First-principles data

GGA-PBEsol run on tetragonal Sr2Pd2Ag (P4/mbm), (100)-oriented surface, thickness t = 18.5 Å finished: work function φ = 2.56 eV
DFT-LDA run on tetragonal MnNi3 (I4/mmm) (remark: not the ground state) finished: net magnetization = 0.74 μB/atom [experimental value: MnNi3 (phase not stated): saturation moment per atom = 1.02 μB]
r²SCAN run on monoclinic SrTcO3 (C2/m), technetium-site indium (InTc), 1 of 6 replaced finished: energy of substitution = 2.73 eV
DFT-LDA run on rhombohedral MnGa2S4 (R3m), two-dimensional (2D) nanosheet, number of layers: 1 finished: electronic density of states near the Fermi level (within about 0.2 eV) = 0.354 states/eV per atom, spin polarization near the Fermi level = 3.64 %, maximum spin magnetic moment on a single atom = 3.809 μB
HISS run on rhombohedral Nb3N2 (R-3c), (10-11)-oriented surface, thickness t = 8.7 Å (remark: doubtful: it includes the strain energy of another functional's geometry) finished: surface energy γ = 2.56 J m⁻²
GGA-PBEsol run on Mg9InSn2 (P4/mmm), neutral H interstitial, 24-atom cell (remark: doubtful) finished: electronic density of states near the Fermi level (within about 0.4 eV) = 0.349 states/eV per atom
HSE run on cubic MgAg2In (Fm-3m), silver-site gold (AuAg), 1 of 16 replaced (remark: doubtful) finished: electronic density of states near the Fermi level (within about 0.4 eV) = 0.194 states/eV per atom
DD-RSH-CAM run on alpha-V2O5, vanadium-site ruthenium (Ru_V), 1 of 8 replaced (remark: doubtful) finished: calculated largest E_g near the Fermi energy = 3.385 eV [experimental value: undoped V2O5 (layered bulk V2O5, Pmmn): optical gap = 2.35 eV (optical measurement from earlier literature)]